First-principles data

When orthorhombic HfTaSiGe in Pmm2 is calculated with PET-OMAD-S (machine-learned potential) (remark: doubtful: it relaxed to a cell whose proportions differ from the given one's by over 8%), the bulk modulus is 149 GPa. When unstrained NaMgAs (P4/nmm) is measured, a = 4.417, c = 7.13 Å (diffraction). We ran PBEsol on tetragonal NaMgAs in P4/nmm ((001) plane strained biaxially by -1.5%) and found that its lattice constant a is 4.316 Å, its lattice constant c is 7.191 Å, its density is 3.030 g/cm³, its mean distance to the nearest neighbour is 2.776 Å, its shortest distance from Na to its first shell of neighbours is 2.978 Å and its longest distance from Na to its first shell of neighbours is 3.608 Å.